Computed values

As measured, Co2B (I4/mcm) at ambient pressure has a volume of 8.85 Å³/atom (diffraction). According to MACE-MPA-0 (machine-learned potential), Co2B (I4/mcm) (at 7.5 GPa) has an atomic volume of 8.4 Å³/atom. Experiment gives C7H6N2O8 (C2) a volume of 10.34 Å³/atom (293 K, diffraction). According to rVV10, C7H6N2O8 (No. 5) has an atomic volume of 9.7 Å³/atom. According to r2SCAN0, Cs4K2SbP (No. 187) has an atomic volume of 46.2 Å³/atom. At the hybrid DFT (HSE06) level, Ti4CoAg3 (P4/mmm) shows an atomic volume of 16.5 Å³/atom. According to MACE-MPA-0 (machine-learned potential), VS2 (No. 227) has an atomic volume of 17.6 Å³/atom. According to SevenNet-l3i5 (machine-learned potential), Fe2CoNi8 (No. 12) has an atomic volume of 10.9 Å³/atom. According to DFT (PBEsol), Pb4HgSTe4 (No. 107) has an atomic volume of 30.8 Å³/atom. According to rev-vdW-DF2, ZrTeSe4 (C2/m) (-3% biaxial strain in the (100) plane) has an atomic volume of 25.6 Å³/atom. At the SevenNet-0 (machine-learned potential) level, MgPt5Al4 (P4/mmm) shows an atomic volume of 15.1 Å³/atom. According to DFT (PBEsol), VPdGa (No. 194) (remark: not the ground state; doubtful) has an atomic volume of 13.9 Å³/atom. According to HSEsol+SOC, WIr2Co (Ama2) has an atomic volume of 13.1 Å³/atom. Experiment gives unstrained Ba2BiSbO6 (R-3) a volume of 15.66 Å³/atom (diffraction). According to DFT (PBEsol), rhombohedral double perovskite Ba2BiSbO6 (-0.5% biaxial strain parallel to (0001)) has an atomic volume of 15.5 Å³/atom.